According to DFT (PBEsol), arsenic-site germanium (GeAs) in ScAsTe (P4/nmm, tetragonal) (1/8 substitution) has a density of states within about 0.4 eV of the Fermi level of 0.328 states/eV per atom.

According to DFT (r2SCAN), the (11-20) surface of Sc2Pd3Sn2 (R3m) (4.5 Å film) has a theoretical band gap of 0.00 eV.

According to vdW-DF2, gallium-site germanium (GeGa) (site 2 of 2) in In4Ga3Sb7 (I-4m2, tetragonal) (1/6 substitution) (remark: doubtful: it includes the strain energy of another functional's geometry) has a substitution energy of 0.65 eV.

According to MS0, neutral titanium on the molybdenum site (TiMo) (site 1 of 2) in WTiMo2Te8 (P1, triclinic) (24-site supercell) has a density of states within about 0.4 eV of the Fermi level of 0.605 states/eV per atom.

At the vdW-DF level, the (11-20) surface of YGaN2 (P3m1, trigonal) (film thickness 7.0 Å) shows a theoretical smallest direct gap of 1.609 eV.

At the DFT (r2SCAN) level, SrPdIn (Pnma, orthorhombic) shows a volume of 24.9 Å³ per atom.

According to HISS, BaEr2NiO5 (Immm, orthorhombic) has a largest spin moment on one atom of 2.971 μB. Measurements on it find an ordered moment of 7.9 μB (for Er, 4 K, neutron powder diffraction).

According to EAM (force field), W7Mo5 (C2/m, monoclinic) has a lowest optical phonon at the zone centre (negative if imaginary) of 95.82 cm⁻¹.

At the rev-vdW-DF2 level, a (001)-oriented film of Ba4InO (slab thickness of about 9 Å, indexed in the ordered cell, Ba atoms nearest the surface replaced with Ca) shows a theoretical band gap of 0.00 eV.

According to DFT (LDA), a neutral missing nitrogen atom (VN) (site 6 of 8) in In4GaAl3N8 (Cm, monoclinic) (32-site supercell) has a theoretical widest gap near the Fermi level of 1.359 eV and a theoretical gap between filled and empty levels of 0.000 eV.

According to PBEsol+DMFT, a freestanding sheet of CoTeI (C2/m, monoclinic) (1 ML) has a theoretical band gap of 0.62 eV.

According to DFT (r2SCAN), a neutral Mg vacancy (13-fold site) in Mg2Ga (P31m) (54-atom cell) has a density of states within about 0.4 eV of the Fermi level of 0.331 states/eV per atom.

At the r2SCAN+rVV10 level, zinc-site mercury (HgZn) in ordered Cd0.5Zn0.5Te (P3m1, trigonal) (1/9 substitution) shows a substitution energy of 0.67 eV.

At the DFT (PBEsol) level, Fe2AgAl3 (P4/mmm, tetragonal) shows a transverse speed of sound in a polycrystal of 3.384 km/s and an elastic Debye temperature of 478.7 K.

At the hybrid DFT (HSE06) level, SrCa3Zn (Cm) shows a theoretical band gap of 0.00 eV.

At the DFT (PBEsol) level, AmP (Fm-3m) shows a mean Fermi velocity of 1.640 10⁵ m/s, a spin polarisation near the Fermi level of 98.68 % and a largest spin moment on one atom of 5.738 μB.

According to LDA (VWN), a (001)-oriented film of Pd2Al (thickness of about 15 Å, with substitution of the outermost Pd by Au) has a theoretical band gap of 0.00 eV.

At the rev-vdW-DF2 level, silicon-site titanium (TiSi) in fluorite-type NiSi2 (1/16 substitution) shows a density of states within about 0.4 eV of the Fermi level of 0.315 states/eV per atom.

At the DFT (PBEsol) level, MoP (I41md, tetragonal) shows a density of states within about 0.2 eV of the Fermi level of 0.594 states/eV per atom and a mean Fermi velocity of 4.074 10⁵ m/s.

At the vdW-DF2 level, sulfur-site tellurium (TeS) (next to 3 Sn) in a sheet of TaSn2S4Se2 (1/12 substitution) (remark: doubtful) shows a work function of 5.71 eV.

At the hybrid DFT (HSE06) level, the (11-20) surface of ZnGa4As4S (R3m, rhombohedral) (film thickness 4.0 Å) shows a theoretical smallest direct gap of 2.591 eV.

According to DFT (r2SCAN), CuAlSeTe (Cc, monoclinic) has an electron effective mass of 0.14 electron masses.

At the DFT (PBEsol) level, Pt substituting for Ag in SrAgCrSe3 (P21/m) (1 in 4) shows a net spin moment of the cell of 11.06 μB and a largest spin moment on one atom of 2.898 μB.

According to DFT (PBEsol), neutral interstitial oxygen (O_i) in Ta4Nb3VC8 (P2/m, monoclinic) (32-site supercell) has a density of states within about 0.4 eV of the Fermi level of 0.347 states/eV per atom.

According to DFT (LDA), Si substituting for As (site 1 of 3) in B6PAs3Sb2 (P3m1) (1 in 12) has a theoretical widest gap near the Fermi level of 0.568 eV and a theoretical gap between filled and empty levels of 0.000 eV.

At the PET-OMat-S (machine-learned potential) level, the (001) surface of TiZnBi (I4/mmm, tetragonal) (film thickness 13.7 Å) shows a surface energy of 0.24 J/m².

According to DFT (LDA), the (11-20) surface of Mg3Pd (P63/mmc, hexagonal) (film thickness 11.5 Å) has a theoretical band gap of 0.00 eV.

At the hybrid DFT (HSE06) level, the (001) surface of KLiCu2Cl4 (I222, orthorhombic) (film thickness 8.0 Å) shows a surface energy of 0.07 J/m².

At the PET-OMat-S (machine-learned potential) level, Pt substituting for Rh in Rh3Co (P63/mmc) (1 in 18) shows a substitution energy of -0.17 eV.

According to AM05, Pd3AgAu4In4 (P3m1, trigonal) (remark: doubtful: it includes the strain energy of another functional's geometry) has a formation energy of -0.26 eV per atom.

According to DFT (r2SCAN), In2Ga3AsSb4 (Imm2) has a volume of 30.0 Å³ per atom.

According to DFT (PBEsol), the (11-20) surface of Ba2Ag2AsSb (P-6m2, hexagonal) (film thickness 7.0 Å) has a work function of 3.67 eV.